{"compound": "PbSnNF", "space_group": "Pmm2", "system": "sheet, 3 layers", "method": "LDA", "average DOS within approximately ±0.2 eV of the Fermi level [states/eV per atom]": 0.275}
{"compound": "ReAg2Cl6", "space_group": "R-3", "system": "ultrathin sheet, thickness 1 layer", "method": "LDA", "electron affinity (EA) [eV]": 5.97}
{"compound": "NiPdMn2", "space_group": "I4/mmm", "method": "WC", "remark": "not the ground state; doubtful: it includes the strain energy of another functional's geometry", "E_mix (ref. NiMn and PdMn, both Pm-3m) [meV/atom]": 50.56}
{"compound": "Ag4In", "space_group": "P-6m2", "system": "neutral indium vacancy, In-rich case, periodic cell with 40 atoms", "method": "r2SCAN", "remark": "doubtful: it includes the strain energy of another functional's geometry", "energy of formation [eV]": -0.38}
{"compound": "Ge2SSe", "space_group": "Pmn21", "system": "Ga substituting for Ge (next to 3 S), 1 in 16", "method": "rev-vdW-DF2", "calculated largest energy gap near the Fermi level [eV]": 0.740, "calculated E_gap (HOMO-LUMO) [eV]": 0.000, "observed": "undoped Ge2SSe (alloy, Pnma): band gap = 1.28 eV (optical absorption)"}
{"compound": "ZnCdHg8S10", "space_group": "C222", "method": "PBE", "avg. distance from Zn to its 4 NNs [Å]": 2.384}
{"compound": "RhAl3", "space_group": "Pm-3m", "method": "SevenNet-l3i5 (machine-learned potential)", "volume [Å3/atom]": 14.5}
{"compound": "In2Ga4SeS5", "space_group": "Cm", "method": "GLLB-SC", "calculated smallest direct gap [eV]": 2.004}
{"compound": "InGaAsSb", "space_group": "P3m1", "system": "(11-20) surface, 6.5 Å film", "method": "vdW-DF-cx", "ionisation energy [eV]": 4.96}
{"compound": "TaW2MoN4", "space_group": "P3m1", "system": "(11-20)-oriented surface, 5.7 Å thick film", "method": "PBE", "γ_surf [J/m2]": 2.32}
{"compound": "RbNaHI", "space_group": "P4mm", "system": "(110)-oriented surface, 12.3 Å thick film", "method": "HSE06@PBE", "ionisation energy [eV]": 5.42}
{"compound": "TlInBi2F8", "space_group": "Cm", "method": "PBE", "E_mix (ref. TlBiF4 and InBiF4, both P21) [meV/atom]": 0.513}
{"compound": "ZrSnS4", "space_group": "Imma", "method": "HSE06@PBE", "calculated E_gap [eV]": 1.16}
{"compound": "SrPtIn2", "space_group": "Cmcm", "system": "(001)-oriented surface, 11.8 Å thick film", "method": "PBEsol", "nearest-neighbor distance averaged over all atoms [Å]": 2.832, "z_max − z_min of the slab's atomic positions [Å]": 10.85, "minimum interatomic distance [Å]": 2.732}
{"compound": "Zr2Se3S", "space_group": "Cm", "system": "sheet, 1 layer", "method": "PBE+D3(BJ)", "cleaving energy [J/m2]": 0.44}
{"compound": "rock-salt TiN", "system": "(001)-oriented surface, 8.4 Å thick film", "method": "vdW-DF", "remark": "doubtful: it includes the strain energy of another functional's geometry", "γ_surf [J/m2]": 1.34}